DFT results

At the HSE06@PBE level, InGaN2 (indium gallium nitride) (space group Pmn21, no. 31) shows a calculated band gap of 1.30 eV. Experiment gives In0.5Ga0.5N (alloy, wurtzite, P63mc) a band gap of 1.75 eV (film, 295 K, optical absorption).